{"formula": "PdSe2", "sg": "Pa-3", "case": "-1% uniaxial strain along [111]", "xc": "DFT (PBEsol)", "volume [Å³ per atom]": 19, "measured": "unstrained PdSe2 (Pbca): volume = 21.20 Å³/atom (diffraction)"}
{"formula": "hexagonal-diamond Ge", "sg": "P63/mmc", "xc": "AM05", "volume [Å³ per atom]": 23, "measured": "Ge (Fd-3m): volume = 22.63 Å³/atom (diffraction)"}